Simulation summary

[PBEsol] hafnium titanate in No. 173: compression modulus = 87 GPa [measured: HfTiO4 (columbite-type (alpha-PbO2), disordered cations, Pbcn): bulk modulus = 147 GPa (ceramic, 300 K, high-pressure x-ray diffraction)]
[PET-MAD-S 1.6 (machine-learned potential)] Na2LiSb3S6 in No. 10: compression modulus = 61 GPa
[PET-MAD-S 1.6 (machine-learned potential)] Hf4CN3 in Pm-3m: compression modulus = 247 GPa
[PBE] rock salt titanium carbide in No. 225: compression modulus = 250 GPa [measured: bulk modulus = 242 GPa (cubic, polycrystal, 293 K)]
[MACE-MPA-0 (machine-learned potential)] HgBe2S3 in No. 186: compression modulus = 68 GPa
[SevenNet-0 (machine-learned potential)] MnCuAl4 in No. 97: compression modulus = 84 GPa
[MACE-MPA-0 (machine-learned potential)] L12 Ni3Fe in No. 221: compression modulus = 212 GPa
[MACE-MPA-0 (machine-learned potential)] AgPt2YO4 in No. 139: compression modulus = 171 GPa
[MACE-MPA-0 (machine-learned potential)] PtPdNi2Ge4 in No. 6: compression modulus = 124 GPa
[PET-OMat-S (machine-learned potential)] GaSc4N5 in No. 87: compression modulus = 191 GPa
[SevenNet-0 (machine-learned potential)] TiIr3Si3Ge in No. 6 (remark: doubtful: it relaxed to a cell whose proportions differ from the given one's by over 8%): compression modulus = 104 GPa
[PET-MAD-S 1.6 (machine-learned potential)] CdSb4 in P21/c: compression modulus = 32 GPa
[LDA] sodium bismuth fluoride in No. 166: compression modulus = 59 GPa
[PBEsol] Ag2ZnSiSe4 in I-4: compression modulus = 62 GPa
[rigid-ion Morse (force field)] B1 zinc oxide: compression modulus = 191 GPa [measured: bulk modulus = 202.5 GPa (powder, 300 K, high-pressure X-ray diffraction)]
[PBE+D3(BJ)] LiCa2Tl in Fm-3m: compression modulus = 30 GPa
[PET-OMAD-S (machine-learned potential)] AlScGaN3 in No. 107: compression modulus = 213 GPa
[PBE] Al2AsSb in No. 115: compression modulus = 57 GPa
[MACE-MPA-0 (machine-learned potential)] VCrB7C in Pm: compression modulus = 295 GPa
[PET-MAD-S 1.6+D3(BJ) (machine-learned potential)] InGa3Se3S in No. 156: compression modulus = 33 GPa
[GFN1-xTB (tight binding)] In3P2As in No. 8: compression modulus = 62 GPa
[PBE] palladium sulfide in No. 131: compression modulus = 98 GPa
[PBEsol] lanthanum hexaboride in No. 221: compression modulus = 181 GPa [measured: bulk modulus = 170 GPa (200 K, from elastic constants)]
[PET-MAD-S 1.6 (machine-learned potential)] TiVGe2 in Pmmm: compression modulus = 128 GPa